formula & symmetry & system & measured & theory & remark & result \\
\hline
Ti₃MoIr₂ & Cmmm & - & - & PBEsol & - & density of electronic states g(E) within roughly 0.2 eV on either side of the Fermi level 0.434 states/eV per atom \\
SrCaIr₄Ge₄ & Cmmm & - & - & SCAN & - & density of electronic states g(E) within roughly 0.2 eV on either side of the Fermi level 0.244 states/eV per atom \\
delta-AuSn & - & - & volume = 22.35 Å³/atom (diffraction) & r²SCAN & - & cell volume per atom 23 Å³/atom \\
LuSbS4 & C2/c & - & - & SevenNet-0 (machine-learned potential) & - & E_f -0.8 eV per atom \\
HfNb₃P₄ & Pm3̄m & - & - & PET-OMAD-S (machine-learned potential) & - & E_f -0.8 eV per atom \\
Ag₂HgPbS₂TeSe & P1 & - & - & MACE-MPA-0 (machine-learned potential) & - & cell volume per atom 29 Å³/atom \\
Ca₄Ag₃AuP₄ & Imm2 & - & - & r2SCAN+SOC & - & E_f -0.9 eV per atom \\
palladium diarsenide (PdAs₂) & C2/c & - & PdAs2 (Pa-3): volume = 17.81 Å³/atom (diffraction) & PET-MAD-S 1.6 (machine-learned potential) & - & cell volume per atom 20 Å³/atom \\
K2NiF4-type Ca2SiO4 & I4/mmm & +2% biaxial strain in the (100) plane & unstrained Ca2SiO4 (P21/c): volume = 12.36 Å³/atom (diffraction) & HSE06 & - & cell volume per atom 11 Å³/atom \\
Ge₃Si & R3m & (0001) in-plane biaxial strain of +1% & - & GFN1-xTB (tight binding) & - & cell volume per atom 24 Å³/atom \\
platinum (Pt) & Fm3̄m & - & resistivity = 10 μΩ cm (bulk) & r²SCAN & - & ρ(300 K) 10 μΩ·cm \\
MnS2 & R-3m & - & MnS2 (Pa-3): band gap = 2.0 eV (approximate value quoted from Zhou et al.) & optB88-vdW & - & computed electronic band gap 0.0 eV \\
MnPt₇ & Fm3̄m & - & - & LDA & not the ground state; doubtful: it includes the strain energy of another functional's geometry & E_f -0.1 eV per atom \\
MgZrZn₆ & P4/mmm & - & - & MS-B86bl & - & cell volume per atom 16 Å³/atom \\
AlBP₂ & R3m & at 3 gigapascals & - & N12-SX & - & computed smallest direct gap 2.643 eV \\
TiP₂O₆F₂ & P3̄m1 & (0001) in-plane biaxial strain of +1.5% & - & HSE06+D3 & without LO-TO splitting & highest phonon wavenumber at q = 0 (without LO–TO splitting) 1161 cm⁻¹ \\
cuprous aluminum tetrabromide (CuAlBr₄) & I4̄ & - & CuAlBr4 (P-42c): volume = 29.04 Å³/atom (293 K, diffraction) & PBEsol0 & - & cell volume per atom 29 Å³/atom \\
SnBr2 & C2/m & +1.5% uniaxial strain along [100] & - & LDA & without LO-TO splitting & highest phonon wavenumber at q = 0 (without LO–TO splitting) 160 cm⁻¹ \\
pyrite-type GeN₂ & - & at 5 gigapascals & - & PBEsol & - & wavenumber of the lowest-lying optical phonon at the Brillouin zone centre (negative if imaginary) 221.2 cm⁻¹; ⟨ε_∞⟩ 7.220; isotropically averaged refractive index n(λ → ∞) 2.687; birefringence n_∥ − n_⊥ relative to the optic axis 0.000 \\
YScSn & P4/nmm & - & - & PBEsol & without LO-TO splitting & highest phonon wavenumber at q = 0 (without LO–TO splitting) 238 cm⁻¹ \\
famatinite (Cu₃SbS₄) & - & - & band gap = 0.74 eV (famatinite, 298 K) & HISS & doubtful & computed electronic band gap 0.9 eV \\
Sn₃SbO₄F₃ & R3 & - & - & r²SCAN & - & ρ_calc 5.049 g/cc; mean nearest-neighbour (NN) spacing 2.009 Å; unit cell dimension a 13.18 Å; lattice constant c 3.928 Å; ⟨d⟩ from the Sb site to its 4 NNs 1.923 Å \\
BaC2N2Se2 & C2/c & - & - & PBEsol & - & E_f -0.3 eV per atom \\
NbPt₂Al₃ & P4/mmm & - & - & PBEsol+DMFT & - & largest paramagnetic-state d-shell local moment at long times 0.045 μB; largest unscreened (instantaneous) d-shell local moment 1.712 μB; m*/m_band 1.032 \\